C49 TiSi2 (Cmcm) by r2SCAN -> a-axis length 3.528 Å, lattice parameter b 13.51 Å, c lattice constant 3.564 Å [expt.: TiSi2 (Cmcm): a = 3.55, b = 13.49, c = 3.55 Å (film, X-ray diffraction, on the paper's own axes)]
CdHgZn2Te4 (Pmm2), Al substituting for Zn, 1 in 8 by r2SCAN -> a-axis length 4.470 Å, lattice parameter b 8.932 Å, c lattice constant 6.452 Å, mean dopant–neighbour distance over the 4 closest atoms 2.670 Å, ΔV_atom/V_atom 1.251 %
Ti2MnFePt2Al2 (P-4m2) by PBEsol -> a-axis length 4.235 Å, c lattice constant 5.996 Å
Heusler TiRu2Sn (Fm-3m) by r2SCAN -> a-axis length 6.261 Å, density 9.981 g/cc, mean nearest-neighbour (NN) spacing 2.711 Å, Sn–neighbour distance averaged over the 8 closest atoms 2.711 Å
PtPdCuSn (I-4m2), Ni substituting for Pt, 1 in 8 by r2SCAN -> a-axis length 4.053 Å, c lattice constant 7.438 Å, mean dopant–neighbour distance over the 12 closest atoms 2.745 Å, ΔV_atom/V_atom -0.917 %
Co7Rh6Ir (P3m1) by PBEsol -> a-axis length 2.619 Å, c lattice constant 28.87 Å
Pd2ScY (Immm) by PBEsol -> a-axis length 4.768 Å, lattice parameter b 4.774 Å, c lattice constant 6.727 Å, density 7.520 g/cc, mean nearest-neighbour (NN) spacing 2.917 Å, Y–neighbour distance averaged over the 8 closest atoms 2.919 Å
SnCd4S5 (I4/mmm) by r2SCAN -> a-axis length 3.918 Å, c lattice constant 27.46 Å, density 5.740 g/cc, mean nearest-neighbour (NN) spacing 2.707 Å, minimum interatomic distance 2.689 Å
GaNb2C MAX phase (P6_3/mmc), nitrogen on the carbon site, 1 in 8 by r2SCAN -> a-axis length 3.135 Å, c lattice constant 13.54 Å, mean dopant–neighbour distance over the 6 closest atoms 2.178 Å, ΔV_atom/V_atom -0.259 %
alpha-MoNiO4 (C2/m), manganese on the nickel site (site 1 of 2), 1 in 4 by r2SCAN -> a-axis length 9.623 Å, lattice parameter b 8.826 Å, c lattice constant 7.666 Å, mean dopant–neighbour distance over the 6 closest atoms 2.088 Å, ΔV_atom/V_atom 2.117 %
chalcopyrite ZnSiAs2, tellurium on the arsenic site, 1 in 16 by r2SCAN -> a-axis length 5.634 Å, c lattice constant 11.05 Å, mean dopant–neighbour distance over the 4 closest atoms 2.642 Å, ΔV_atom/V_atom 2.049 %
Nb4Ta3C7 (R-3m) by r2SCAN -> a-axis length 3.163 Å, c lattice constant 54.25 Å
PtNi (C2/m), cobalt on the nickel site (next to 4 Ni and 8 Pt), 1 in 16 by r2SCAN -> a-axis length 5.334 Å, lattice parameter b 5.329 Å, c lattice constant 7.879 Å, mean dopant–neighbour distance over the 12 closest atoms 2.655 Å, ΔV_atom/V_atom 0.271 %
TiHf2SiC4 (P3m1) by HSE06 -> a-axis length 3.406 Å, c lattice constant 10.97 Å, density 7.244 g/cc, mean nearest-neighbour (NN) spacing 2.019 Å, minimum interatomic distance 1.904 Å
L12 Pt3Ti (Pm-3m) by r2SCAN -> a-axis length 3.921 Å [expt.: a = 3.898 Å (L1_2, 298 K)]
Zn2SrK2S4 (C2/m) by HSE06 -> a-axis length 15.82 Å, lattice parameter b 4.041 Å, c lattice constant 8.013 Å, density 3.015 g/cc, mean nearest-neighbour (NN) spacing 2.615 Å, conventional unit cell angle β 114.0 °
Au2ThK2Te4 (C2/m), selenium on the tellurium site (next to 2 Au), 1 in 16 by r2SCAN -> a-axis length 17.45 Å, lattice parameter b 4.571 Å, c lattice constant 8.458 Å, mean dopant–neighbour distance over the 2 closest atoms 2.617 Å, ΔV_atom/V_atom -0.457 %
Ni3Ru5 (P3m1), copper on the ruthenium site (site 2 of 5), 5% Cu by PBEsol -> a-axis length 2.643 Å, c lattice constant 16.35 Å, mean dopant–neighbour distance over the 12 closest atoms 2.599 Å, ΔV_atom/V_atom -0.440 %
Y2Pt3ZnGa4 (C222), Au substituting for Pt (4-fold site), 1 in 9 by r2SCAN -> a-axis length 5.875 Å, lattice parameter b 5.891 Å, c lattice constant 10.66 Å, mean dopant–neighbour distance over the 4 closest atoms 2.591 Å, ΔV_atom/V_atom 0.662 %
Ga12PtY4 (Im-3m), indium on the gallium site (12-fold site), 1 in 24 by r2SCAN -> a-axis length 8.609 Å, mean dopant–neighbour distance over the 12 closest atoms 2.992 Å, ΔV_atom/V_atom 1.319 %
GeSb2Te4 (R3m), ruthenium on the antimony site (site 2 of 2), 1 in 8 by r²SCAN+rVV10 -> a-axis length 4.187 Å, c lattice constant 42.19 Å, mean dopant–neighbour distance over the 6 closest atoms 2.718 Å, ΔV_atom/V_atom -3.260 %
Fe2Mn3Ge3 (P6_3/mcm) by PBEsol -> a-axis length 6.997 Å, c lattice constant 4.783 Å, density 8.096 g/cc, mean nearest-neighbour (NN) spacing 2.407 Å, Fe–neighbour distance averaged over the 8 closest atoms 2.442 Å
BiCoZr3 (P2_1/m) by r2SCAN -> a-axis length 7.620 Å, lattice parameter b 3.991 Å, c lattice constant 7.799 Å, density 8.467 g/cc, mean nearest-neighbour (NN) spacing 2.623 Å, conventional unit cell angle β 116.4 °
Al5AsSb4 (I-4) by r2SCAN -> a-axis length 9.603 Å, c lattice constant 6.076 Å
RuLaBa2O6 (P-1), hafnium on the lanthanum site, 1 in 4 by r2SCAN (remark: not the ground state) -> a-axis length 5.999 Å, lattice parameter b 5.978 Å, c lattice constant 5.997 Å, mean dopant–neighbour distance over the 6 closest atoms 2.118 Å, ΔV_atom/V_atom -3.011 %
Rb2TaSBr5 (I4mm) by r2SCAN -> a-axis length 7.379 Å, c lattice constant 10.82 Å, density 4.417 g/cc, mean nearest-neighbour (NN) spacing 2.759 Å, Rb–neighbour distance averaged over the 12 closest atoms 3.737 Å
B1 PbTe, lutetium on the lead site, 1 in 16 by r2SCAN -> a-axis length 6.520 Å, mean dopant–neighbour distance over the 6 closest atoms 3.099 Å, ΔV_atom/V_atom -0.726 %
VPdAu (C2/c) by PBEsol -> a-axis length 4.742 Å, lattice parameter b 8.237 Å, c lattice constant 4.748 Å, density 13.43 g/cc, mean nearest-neighbour (NN) spacing 2.692 Å, Au–neighbour distance averaged over the 12 closest atoms 2.749 Å
Sn3PtBa (I4mm), arsenic on the tin site (8-fold site), 1 in 15 by r2SCAN -> a-axis length 4.927 Å, c lattice constant 11.04 Å, mean dopant–neighbour distance over the 2 closest atoms 2.573 Å, ΔV_atom/V_atom -1.234 %
La4Ti3O12 (R-3), Fe substituting for Ti (site 2 of 2), 1 in 6 by r2SCAN -> a-axis length 5.545 Å, c lattice constant 26.22 Å, mean dopant–neighbour distance over the 6 closest atoms 1.960 Å, ΔV_atom/V_atom -0.597 %
IrTiSi (Pnma), hafnium on the titanium site, 25% Hf by r2SCAN -> a-axis length 6.322 Å, lattice parameter b 3.878 Å, c lattice constant 7.251 Å, mean dopant–neighbour distance over the 11 closest atoms 2.851 Å, ΔV_atom/V_atom 2.141 %
Pt3Sn2S2Se8 (P3m1) by r²SCAN+D3(BJ) -> a-axis length 3.729 Å, c lattice constant 27.92 Å